SnHfSi2O8 [#47]
functional: r2SCAN+rVV10
computed E_g^dir: 2.623 eV

YGaSc2Al2N6 [#5]
functional: GLLB-SC
computed E_g^dir: 3.465 eV

InAl2AsSb2 [#8], on the lattice of GaAl2AsSb2
functional: HSE06@PBE
computed E_g^dir: 1.359 eV

BaSrHf2O6 [P4/mmm]
functional: HSE06
computed E_g^dir: 5.514 eV

2H-SiC, started as wurtzite
functional: r2SCANh
computed E_g^dir: 5.079 eV
experiment: SiC (3C, F-43m): smallest direct gap = 6.0 eV (298 K)

ordered W0.75Mo0.25O3 [#38], +2.4% uniaxial strain along [010]
functional: GGA-PBE
computed E_g^dir: 0.328 eV

KLaHf2O6 [Amm2]
functional: r²SCAN
computed E_g^dir: 4.389 eV

zinc-blende ZnSe [#216]
functional: HSE06
computed E_g^dir: 2.700 eV
experiment: band gap = 2.7 eV (p-type)

BeZnO2 [#156]
functional: GW (G0W0 from PBE)
computed E_g^dir: 4.056 eV

normal spinel Mg2TiO4 [Fd-3m]
functional: HSE06
computed E_g^dir: 6.335 eV

RbYOTe [#25], -2.25% biaxial strain in the (001) plane, other dimensions held
functional: HSE06
computed E_g^dir: 0.872 eV

CdMgSTe [#160], +2% biaxial strain in the (10-10) plane
functional: HSE06@PBE
computed E_g^dir: 1.216 eV

ScCu2InO4 [P-3m1]
functional: GLLB-SC
computed E_g^dir: 2.739 eV

In3Al2P4Sb [#1], on the lattice of In3Al2As4Sb
functional: r²SCAN
computed E_g^dir: 0.766 eV

Sr2PbSnO6 [C2/m], on the lattice of Ba2PbSnO6
functional: HSE06@PBE
computed E_g^dir: 1.404 eV

SnPtS4 [#164], on the lattice of SnPtSe4
functional: HSE03
computed E_g^dir: 1.458 eV

WTe2, sheet
functional: r²SCAN
computed E_g^dir: 1.121 eV

MgZnSn2O6 [#146]
functional: HSE06@PBE
computed E_g^dir: 3.628 eV

Sn3Se4S2, sheet, -1% uniaxial strain in its plane, at right angles to a shortest lattice vector
functional: HSE06@PBE
computed E_g^dir: 2.052 eV

LaYCr2O6 [#146], at 5 GPa
functional: PBE0
computed E_g^dir: 5.255 eV
highest spin moment of any atom: 2.816 μB

Cd3SSe2 [#156]
functional: HSE06@PBE
computed E_g^dir: 1.339 eV

rhombohedral WS2, -1% uniaxial strain along [0001]
functional: LDA
computed E_g^dir: 1.963 eV
experiment: unstrained WS2 (3R, R3m): smallest direct gap = 2.06 eV (77 K, A exciton transition energy, exciton binding not added)

CdHgIn2Al2O8 [#6], -0.8% biaxial strain in the (001) plane
functional: GGA-PBEsol
computed E_g^dir: 0.451 eV

GeS2 [#72], on the lattice of SiS2
functional: LDA
remark: doubtful: it relaxed to a cell whose proportions differ from the given one's by over 8%
computed E_g^dir: 1.189 eV

trigonal Se [#152], +3% biaxial strain in the (0001) plane, other dimensions held
functional: LDA
remark: doubtful: it relaxed to a cell whose proportions differ from the given one's by over 8%
computed E_g^dir: 0.421 eV
experiment: unstrained Se (P3221): smallest direct gap = 1.95 eV (at an unstated temperature)

GaAlAsP [#8], +3% uniaxial strain along [100]
functional: HSE06@PBE
computed E_g^dir: 2.089 eV

HfSnO4 [Cmmm], +1% biaxial strain in the (001) plane
functional: HSE06@PBE
computed E_g^dir: 4.085 eV

B3P2N, sheet
functional: HSE06@PBE
computed E_g^dir: 1.515 eV

HfSe2, 2D form
functional: r²SCAN
computed E_g^dir: 1.828 eV

YAlO3 [#167], on the lattice of YCrO3
functional: GGA-PBE
computed E_g^dir: 4.660 eV

BiSbSe3, 2D form, -2% biaxial strain in its plane
functional: HSE06
computed E_g^dir: 1.528 eV

KYF4 [#166]
functional: GW (G0W0 from PBE)
computed E_g^dir: 10.45 eV